DFT results

Compound  Space group  Case  experimental value  Theory  Remark  Result
2H-CuYO₂  P6₃/mmc, no. 194  lithium atom occupying a copper lattice site, site fraction 1/8  undoped CuYO2 (phase not stated): optical gap 3.5 eV  DD-PBE0  -  computed maximum bandgap in the neighbourhood of the Fermi energy 4.334 eV; computed energy separation between the highest filled and lowest empty states 4.334 eV
Ga₃In₅Se₇S  P1, no. 1  -  -  r2SCAN+D3(BJ)  -  computed maximum bandgap in the neighbourhood of the Fermi energy 0.992 eV; computed energy separation between the highest filled and lowest empty states 0.992 eV
Sn4Ge4S3Se5  Pm  P substituting for S (site 2 of 3), 1 in 6  -  r2SCAN  -  computed maximum bandgap in the neighbourhood of the Fermi energy 0.840 eV; computed energy separation between the highest filled and lowest empty states 0.000 eV
MnCaF₆  Fm3̄m, no. 225  gallium atom occupying a manganese lattice site, site fraction 1/4  -  HSE06  -  computed maximum bandgap in the neighbourhood of the Fermi energy 4.751 eV; computed energy separation between the highest filled and lowest empty states 0.621 eV; total magnetization of the cell 10 μ_B; largest local magnetic moment (spin contribution) 2.855 μ_B
pyrochlore gadolinium stannate  -  vanadium atom occupying a tin lattice site, site fraction 1/8  undoped Gd2Sn2O7 (Fd-3m): band gap 4.9 eV (experimental value quoted from Pei et al.)  PBEsol  -  computed maximum bandgap in the neighbourhood of the Fermi energy 1.854 eV; computed energy separation between the highest filled and lowest empty states 0.248 eV
Nb₂Cu₃O₈  P1̄, no. 2  tungsten atom occupying a niobium lattice site, site fraction 1/4  Nb2Cu3O8 (P-1): band gap 2.5 eV (film, 145 nm, 295 K, UV-vis absorption edge)  HISS  not the ground state; doubtful  computed maximum bandgap in the neighbourhood of the Fermi energy 2.614 eV
AgGaTe2  I-42d  Ta substituting for Ag, 1 in 8  undoped AgGaTe2 (chalcopyrite, I-42d): band gap 1.32 eV (300 K)  HSE12s  -  computed maximum bandgap in the neighbourhood of the Fermi energy 0.644 eV; computed energy separation between the highest filled and lowest empty states 0.000 eV
O1-nickel(IV) oxide  -  zinc atom occupying a nickel lattice site, doped with 5.56% zinc  -  r2SCAN+D3(BJ)  -  computed maximum bandgap in the neighbourhood of the Fermi energy 0.640 eV; computed energy separation between the highest filled and lowest empty states 0.548 eV
orthorhombic AgCNS  -  gold atom occupying a silver lattice site, site fraction 1/8  AgCNS (C2/c): band gap 3.4 eV (powder, nanostructure, diffuse reflectance)  GW (G0W0@r2SCAN)  -  computed maximum bandgap in the neighbourhood of the Fermi energy 4.063 eV; computed energy separation between the highest filled and lowest empty states 4.063 eV
Zn₅S₃Se₂  R3m, no. 160  phosphorus atom occupying a sulfur lattice site (site 2 of 3), doped with 11.1% phosphorus  -  r2SCAN  doubtful  computed maximum bandgap in the neighbourhood of the Fermi energy 2.092 eV
V₅Cs₂O₁₃  I4mm, no. 107  neutral oxygen vacancy (site 4 of 4), 40-atom host supercell  -  PBEsol+U  doubtful  computed maximum bandgap in the neighbourhood of the Fermi energy 1.203 eV
AlAgSiTe₄  I4̄, no. 82  neutral silicon vacancy, 35-atom host supercell  -  HSE06  -  computed maximum bandgap in the neighbourhood of the Fermi energy 1.770 eV; computed energy separation between the highest filled and lowest empty states 1.770 eV